First-principles data

With r2SCAN+D3(BJ)-ATM, we obtain for Ta substituting for Mo in Sr2ZnMoO6 [I4/m] (1 in 4) a substitutional energy of -1.4 eV.

Calculations on a cinnabar cadmium(II) telluride(10-10) slab (t_film = 13.1 Å) with PBE+D3(BJ) yield an ionization potential of 4.5 eV. When CdTe (phase not stated) is measured, the ionisation energy is 5.78 eV (p-type, quoted as hole affinity).

With RPBE, we obtain for NiMn [R-3m, No. 166] (remark: doubtful: it includes the strain energy of another functional's geometry) an E_f of 0.2 eV atom⁻¹.

With DFT-PBE, we obtain for C54 TiGe2 [Fddd] an average DOS within approximately ±0.2 eV of the Fermi level of 0.352 states/eV per atom.

With vdW-DF, we obtain for a substitutional niobium impurity at the zirconium site in tetragonal zirconium(IV) oxide (1-in-8 replacement) a theoretical largest spacing between adjacent energy levels near the Fermi level of 3.122 eV and a theoretical highest occupied to lowest unoccupied eigenvalue gap of 0.000 eV. Measurements on undoped ZrO2 (tetragonal, P42/nmc) find a band gap of 5.8 eV.

With DFT-PBE, we obtain for a GeSi3C3Sn(11-20) slab [P3m1, No. 156] (t_film = 8.5 Å) a work function φ of 4.6 eV.

With WC, we obtain for a neutral Al vacancy in InAlO3 [R32] (40-atom cell) a total spin magnetic moment of the cell of 3 μ_B and a maximum spin magnetic moment on a single atom of 0.324 μ_B.

With DFT-PBEsol, we obtain for a PtSn4(001) slab [Ccce, No. 68] (t_film = 6.4 Å) (remark: doubtful: it includes the strain energy of another functional's geometry) a surface energy of 0.7 J/m^2.

With DFT-r2SCAN, we obtain for hexagonal NiSe [P63/mmc] a lattice parameter a of 3.652 angstrom and a length of lattice vector c of 5.262 angstrom. Experiment gives NiSe (P63/mmc) a = 3.67, c = 5.34 Å (NiAs type (β), X-ray powder diffraction).

With MACE-MPA-0 (machine-learned potential), we obtain for ordered Na1.25Li0.75O [P-43m, No. 215] (remark: doubtful: the cell and its end members may not have kept one structure) an E_mix (ref. Li2O and Na2O, both Fm-3m) of 110.1 meV/atom.

With DFT (LDA), we obtain for B2NAs [Pm, No. 6] an average DOS within approximately ±0.4 eV of the Fermi level of 0.122 states/eV per atom.

With HSEsol, we obtain for chalcopyrite AISe a theoretical lowest direct band-gap energy E_dir of 0.801 eV. When AgInSe2 (I-42d) is measured, the band gap is 1.25 eV (chalcopyrite).

With PW91, we obtain for the (110) surface of zinc-blende InSb [F-43m] (14.1 Å film) an electron affinity χ of 4.0 eV. In experiments on it, the electron affinity is 4.59 eV (single crystal, (110) face, photoelectric threshold minus gap).

Calculations on the (010) facet of HfSiO4 (hafnium(IV) silicate) [Cmmm, No. 65] (t_film = 9.8 Å) with DFT-PBEsol (remark: doubtful: it includes the strain energy of another functional's geometry) yield a surface energy of 1.6 J/m^2.

Calculations on Rh2O3(II)-type diindium trioxide with DFT-PBEsol (remark: doubtful: it includes the strain energy of another functional's geometry) yield an E_f of -1.6 eV atom⁻¹. When In2O3 (Ia-3) is measured, the formation enthalpy is -925.8 kJ/mol (298 K, Kubaschewski thermochemical tables).

Calculations on VMo4 [Fmmm] with vdW-DF-cx yield an average DOS within approximately ±0.2 eV of the Fermi level of 0.553 states/eV per atom.

With PET-OMAD-S (machine-learned potential), we obtain for a neutral germanium vacancy defect (next to 4 Pd, 2 Pt and 2 Si) in PtPdGeSi [Pm, No. 6] (32-atom supercell, elemental reference states) a formation energy of 1.2 eV.

Calculations on a PtPdTe4(010) slab [C2/m, No. 12] (t_film = 4.0 Å) with DFT-PBEsol yield a mean distance to the closest neighbouring atom of 2.559 angstrom, a film thickness measured between the outermost atomic centers of 1.926 angstrom and a shortest interatomic distance d_min of 2.543 angstrom.

With vdW-DF-cx, we obtain for Ni3Al4 [C2/m] an average DOS within approximately ±0.2 eV of the Fermi level of 0.505 states/eV per atom.

With DFT-PBEsol, we obtain for MgCdZnO3 [P3m1, No. 156] a B0 of 119 GPa.

With DFT-PBEsol, we obtain for CoNiTiSnO6 [R3, No. 146] a maximum spin magnetic moment on a single atom of 2.545 μ_B and an E_mix (ref. Ni2TiSnO6 and Co2TiSnO6, both R3) of 8.042 meV/atom.

With DFT-r2SCAN, we obtain for a substitutional chlorine impurity at the oxygen site (next to 2 Ta and 1 W) in TaWO4 [Cmmm, No. 65] (1-in-16 replacement) a lattice parameter a of 7.215 angstrom, a unit cell dimension b of 7.007 angstrom, a length of lattice vector c of 2.827 angstrom, a doped-site bond distance d_avg, averaged over the 3 nearest neighbours of 2.358 angstrom and a relative change in mean atomic volume of 4.064 %.

Calculations on LaSi [Cmcm] with LAK yield an average DOS within approximately ±0.4 eV of the Fermi level of 0.638 states/eV per atom.

Calculations on a neutral nitrogen vacancy defect (next to 3 Ga and 1 In) in ordered In0.5Ga0.5N [P3m1, No. 156] (36 atoms per supercell) with DFT-PBEsol (remark: doubtful) yield a theoretical largest spacing between adjacent energy levels near the Fermi level of 1.193 eV. As measured, In0.5Ga0.5N (alloy, wurtzite, P63mc) has a band gap of 1.75 eV (film, 295 K, optical absorption).

With DFT-PBE, we obtain for a (001)-oriented slab of ZrNi (approx. thickness 8 Å, Al instead of the outermost Ni) a mean distance to the closest neighbouring atom of 2.629 angstrom, a geometric thickness (center to center of the outermost atoms) of 6.731 angstrom and a dNN between a substituted site and the rest of the film of 2.722 angstrom.

With WC, we obtain for an In2GaAl3P3As3(010) slab [Cm, No. 8] (t_film = 18.2 Å) an ionization potential of 5.1 eV.

Calculations on a NbSiC2(10-10) slab [P63mc, No. 186] (t_film = 13.7 Å) with MACE-MPA-0 (machine-learned potential) yield a surface energy of 1.5 J/m^2.

With DFT-r2SCAN, we obtain for a wurtzite aluminium antimonide(11-20) slab (t_film = 6.5 Å) (remark: doubtful: it includes the strain energy of another functional's geometry) a surface energy of 0.6 J/m^2.

Calculations on Sc substituting for Ti in TiPtSe4 [P-3m1] (1 in 4) with DFT-PBE yield an average DOS within approximately ±0.4 eV of the Fermi level of 0.230 states/eV per atom.

Calculations on a Ga2Al2As3Sb(11-20) slab [R3m, No. 160] (t_film = 10.4 Å) with PET-OMat-S (machine-learned potential) yield a surface energy of 0.5 J/m^2.

Calculations on Hf2AlRu3 [P-3m1, No. 164] with DFT-PBEsol yield a theoretical band-gap energy of 0.0 eV.

Calculations on ordered Ge0.5Si0.5O2 [Pc, No. 7] with DFT-PBE yield a theoretical band-gap energy of 4.3 eV.